{"formula": "GeZr2O6", "sg": "No. 8", "xc": "SevenNet-l3i5 (machine-learned potential)", "remark": "without LO-TO splitting", "highest optical phonon frequency at Γ [cm^-1]": 730}
{"formula": "ilmenite magnesium titanate", "case": "[0001] axis strained uniaxially by -4.5%", "observed": "unstrained MgTiO3 (R-3): thermal conductivity 7.53 W/(m K) (commercial dielectric ceramic grade), thermal conductivity 6.7 W/(m K) (ceramic, 298 K, 1.7% porosity)", "xc": "DFT (r2SCAN)", "lowest zone-center optical phonon frequency (negative if imaginary) [cm^-1]": 242.0, "Tr(κ_L)/3 at 300 K [W/(m·K)]": 15.22, "κ_lat ⊥ c at 300 K [W/(m·K)]": 15.69, "c-axis component of the lattice thermal conductivity tensor at 300 K [W/(m·K)]": 14.28, "mean phonon thermal conductivity κ_ph at 300 K, excluding phonon-isotope scattering [W/(m·K)]": 15.40}
{"formula": "ZnCd2O3", "sg": "No. 36", "xc": "DFT (PBEsol)", "polycrystalline shear wave velocity [km s⁻¹]": 1.860, "elastic Debye temperature θ_D [K]": 257.7}
{"formula": "NaLiTeO4", "sg": "No. 82", "case": "[110] axis strained uniaxially by +0.8%", "xc": "PET-OMAD-S (machine-learned potential)", "ΔE vs. the undeformed cell [meV atom⁻¹]": 0.130, "tension-positive uniaxial stress [GPa]": 0.287}
{"formula": "Cd2Zn3S4Se", "sg": "I-4m2", "xc": "vdW-DF2", "mean atomic volume [Å³/atom]": 24.8}
{"formula": "Cs2MgPbSe4", "sg": "No. 121", "xc": "DFT (PBEsol)", "elastic Debye temperature θ_D [K]": 146.3}
{"formula": "CsAsO3", "sg": "Pmmn", "xc": "DFT (PBEsol)", "ε_s": 11.0}
{"formula": "RbLiMg3O4", "sg": "Cm", "xc": "DFT (LDA)", "remark": "doubtful", "reciprocal of the direction-averaged inverse hole effective mass [m0]": 1.490}
{"formula": "ZrInAl2", "sg": "No. 119", "xc": "DFT (r2SCAN)", "mean atomic volume [Å³/atom]": 19.0}
{"formula": "TiO2(B)", "sg": "C2/m", "case": "+0.5% uniaxial strain along [010]", "observed": "TiO2 (C2/m): a = 12.197, b = 3.754, c = 6.535 Å (on the paper's own axes); unstrained TiO2 (TiO2(B), monoclinic, C2/m): density 3.73 g/cm³", "xc": "DFT (r2SCAN)", "cell parameter a [Å]": 12.16, "unit-cell edge length b [Å]": 3.752, "c [Å]": 6.552, "calculated density [g cm⁻³]": 3.710, "mean nearest-neighbour (NN) spacing [Å]": 1.853, "minimum first-shell coordination distance d_min of O [Å]": 1.764}
{"formula": "C2Cl4S2", "sg": "No. 14", "xc": "r2SCAN+D3(BJ)", "remark": "without LO-TO splitting", "highest optical phonon frequency at Γ [cm^-1]": 835}
{"formula": "Cu2ScAlSe4", "sg": "I-42m", "xc": "TASK", "reciprocal of the direction-averaged inverse hole effective mass [m0]": 1.300}
{"formula": "SrIr3Ga2", "sg": "No. 191", "xc": "DFT (r2SCAN)", "lowest zone-center optical phonon frequency (negative if imaginary) [cm^-1]": -87.84}
{"formula": "Sc2TiGa", "sg": "No. 123", "xc": "DFT (PBEsol)", "E_form [eV per atom]": -0.28}
{"formula": "Ba2Ga2O5", "sg": "No. 74", "xc": "hybrid DFT (HSE06)", "E_form [eV per atom]": -2.30}
{"formula": "LaPd2Si", "sg": "No. 166", "xc": "hybrid DFT (HSE06)", "lowest zone-center optical phonon frequency (negative if imaginary) [cm^-1]": 80.54}